How well do first-principles methods describe KPb2Br5 (P21/c)?

Band gap: calculated: HSE06 3.90 eV; r²SCAN+rVV10 3.45 eV | experiment: 3.46 eV (optical gap, monoclinic, optical absorption edge)
Density: calculated: r²SCAN+rVV10 5.68 g/cm³ | experiment: 5.619 g/cm³ (monoclinic)